Calculated properties

Q: What does r²SCAN+D3(BJ) give for AgGaP₂Se₆ (P3̄1c) (biaxial ε_∥ = -0.5%, (0001) plane)?
A: The volume is 23 Å³/atom.
In experiments on unstrained AgGaP2Se6 (P-31c), the volume is 23.44 Å³/atom (diffraction).

Task: estimate the PBEsol+DMFT result for Ru₃MoN₂ (P3m1).
Answer: theoretical band-gap energy 0.0 eV

Task: estimate the EAM (force field) result for Co₃CuNi₄ (Cm) (biaxial ε_∥ = +3%, (001) plane).
Answer: volume 12 Å³/atom

Task: estimate the DFT-r2SCAN result for CsNaLaRuO₆ (F4̄3m).
Answer: lattice constant a 8.547 angstrom, crystallographic density D_x 5.232 g/cm^3 and mean nearest-neighbor separation 2.164 angstrom

Task: estimate the DFT-PBEsol result for MnFeCo₃Ni₃ (P4mm) (biaxial ε_∥ = +1.2%, (001) plane).
Answer: lattice constant a 3.527 angstrom, c 6.866 angstrom, crystallographic density D_x 9.014 g/cm^3, mean nearest-neighbor separation 2.445 angstrom, min. Mn–1NN distance 2.464 angstrom and d_max from Mn to its first coordination shell 2.494 angstrom

Q: What does PET-MAD-S 1.6 (machine-learned potential) give for Hf3Al (Pm-3n)?
A: The VRH shear modulus G is 47.30 GPa, the polycrystalline Young's modulus (Hill) is 122.7 GPa, the C11 is 180.1 GPa, the C12 is 61.14 GPa, the C44 is 40.55 GPa and the ν_H is 0.297.

Task: estimate the DFT-r2SCAN result for SnIn2Se2Te2 (I-4m2).
Answer: crystallographic density D_x 6.173 g/cm^3, mean nearest-neighbor separation 2.787 angstrom, lattice constant a 6.094 angstrom, c 11.03 angstrom and In-site bond length averaged over the 6 nearest neighbours 2.960 angstrom

Task: estimate the DFT-r2SCAN result for Pt₄Se (P4̄2₁c) (remark: doubtful: the average over energy may be far from the value at the Fermi level itself, and can even change the other way).
Answer: density of states N(E) averaged over approximately E_F ± 0.2 eV 0.502 states/eV per atom